MACE-MPA-0 (machine-learned potential) predicts that ordered AlP$_{0.25}$As$_{0.75}$ in R3m has a volume of 23 Å³ per atom. optB88-vdW gives gallium oxide in R3m a volume of 11 Å³ per atom. Experiment gives Ga2O3 (C2/m) a volume of 10.44 Å³/atom (273 K, diffraction). PET-OMat-S (machine-learned potential) gives galena (PbS) in Fm-3m (+1.5% biaxial strain in the (001) plane) a volume of 28 Å³ per atom. When unstrained PbS (Fm-3m) is measured, the volume is 25.98 Å³/atom (200 K, diffraction). Stillinger-Weber (force field) predicts that ordered ZnS$_{0.5}$Se$_{0.5}$ in P-4m2 (+2.25% biaxial strain in the (001) plane) has a volume of 22 Å³ per atom. PET-OMat-S (machine-learned potential) gives ordered Hf$_{0.75}$Zr$_{0.25}$O$_{2}$ in P-4m2 (-0.75% biaxial strain in the (100) plane) a volume of 11 Å³ per atom. r²SCAN predicts that Mo$_{2}$RuCuAl$_{8}$ in Pmm2 (-2% biaxial strain in the (001) plane) has a volume of 17 Å³ per atom. r²SCAN predicts that In$_{6}$Se$_{7}$ in P2$_{1}$/m (+2% uniaxial strain along [100]) has a volume of 27 Å³ per atom. In experiments on unstrained In6Se7 (P21), the volume is 25.55 Å³/atom (diffraction). MACE-MPA-0 (machine-learned potential) gives Sc$_{2}$Si$_{3}$N$_{4}$O$_{3}$ in P-42$_{1}$m a volume of 11 Å³ per atom. r²SCAN gives Ta$_{2}$W$_{2}$CN in P2/m (-0.75% uniaxial strain along [100]) a volume of 13 Å³ per atom. GGA-PBEsol gives CaCu5-type YCo$_{5}$ a volume of 13 Å³ per atom. Experiment gives YCo5 (P6/mmm) a volume of 14.02 Å³/atom (diffraction). PBE+D3(BJ) predicts that ScSb$_{3}$STe$_{5}$ in R3m has a volume of 29 Å³ per atom. GGA-PBEsol predicts that Pb2ZrNbO6 in I4mm has a volume of 14 Å³ per atom. LDA gives ordered AlP$_{0.75}$As$_{0.25}$ in Amm2 (-2.4% biaxial strain in the (001) plane) a volume of 20 Å³ per atom. r²SCAN gives MgHgZnO$_{3}$ in P3m1 a volume of 13 Å³ per atom. PET-MAD-S 1.6 (machine-learned potential) gives MgSiN2 in R3m a volume of 11 Å³ per atom. GGA-PBEsol predicts that Cu$_{2}$GaAlSe$_{4}$ in I-4 has a volume of 21 Å³ per atom.